DFT results

Experiment gives BaCuDy2O5 (Pnma) a = 12.248, b = 5.66, c = 7.173 Å (diffraction, on the paper's own axes). When BaCuDy2O5 (Pnma) is calculated with r2SCAN0, the cell length a is 12.104 Å, the lattice constant b is 5.632 Å and the lattice parameter c is 7.100 Å.

As measured, Cr2O3 (R-3c) has a = 4.94, c = 13.57 Å (corundum). When eskolaite (Cr2O3) is calculated with SCAN, the cell length a is 4.940 Å and the lattice parameter c is 13.625 Å.

Experimentally, Ga2Se3 (Cc) has a = 6.661, b = 11.652, c = 6.649 Å (X-ray powder diffraction, on the paper's own axes). We ran LAK on β-Ga2Se3 (Cc) and found that its cell length a is 6.821 Å, its lattice constant b is 11.999 Å, its lattice parameter c is 6.800 Å and its unit-cell angle β is 108.61 deg.

As measured, Ni3V (I4/mmm) has a = 3.543, c = 7.221 Å. We ran MS2 on D022 Ni3V and found that its cell length a is 3.483 Å and its lattice parameter c is 7.115 Å.

Experiment gives O3ScTb (Pnma) a = 5.729, b = 7.917, c = 5.465 Å (diffraction, on the paper's own axes). We ran AM05 on O3ScTb (Pnma) and found that its cell length a is 5.698 Å, its lattice constant b is 7.893 Å and its lattice parameter c is 5.409 Å.

In the lab, AlCuS2 (I-42d) shows a = 5.323 Å. When chalcopyrite AlCuS2 is calculated with HSEsol, the cell length a is 5.280 Å and the lattice parameter c is 10.417 Å.

As measured, P2SiZn (I-42d) has a = 5.4, c = 10.44 Å. We ran r²SCAN on chalcopyrite P2SiZn (I-42d) and found that its cell length a is 5.378 Å and its lattice parameter c is 10.466 Å.

In experiments on HfPd3 (P63/mmc), a = 5.595, c = 9.192 Å (DO24). We ran BLYP on D024 HfPd3 (P6_3/mmc) and found that its cell length a is 5.759 Å and its lattice parameter c is 9.469 Å.

When Pb3Bi2S6 (Cmcm) is measured, a = 4.09, b = 13.58, c = 20.51 Å (diffraction, on the paper's own axes). We ran LAK on Pb3Bi2S6 (Cmcm) (remark: it relaxed far from the starting structure) and found that its cell length a is 4.196 Å, its lattice constant b is 13.878 Å and its lattice parameter c is 21.209 Å.

Measurements on SrCl2 (Fm-3m) find a = 6.977 Å (fluorite type). We ran HSE06 on fluorite-type SrCl2 (Fm-3m) and found that its cell length a is 7.010 Å.

Measurements on ZnWO4 (P2/c) find a = 4.68, b = 5.712, c = 4.933 Å (wolframite, powder x-ray diffraction, on the paper's own axes). We ran vdW-DF3-opt2 on ZnWO4 (P2/c) and found that its cell length a is 4.683 Å, its lattice constant b is 5.744 Å, its lattice parameter c is 4.935 Å and its unit-cell angle β is 90.58 deg.

In experiments on GeS3Sn (P21/c), b = 10.22, c = 6.873 Å (on the paper's own axes). We ran BEEF-vdW on GeS3Sn (P2_1/c) and found that its cell length a is 7.743 Å, its lattice constant b is 10.966 Å, its lattice parameter c is 6.957 Å and its unit-cell angle β is 105.64 deg.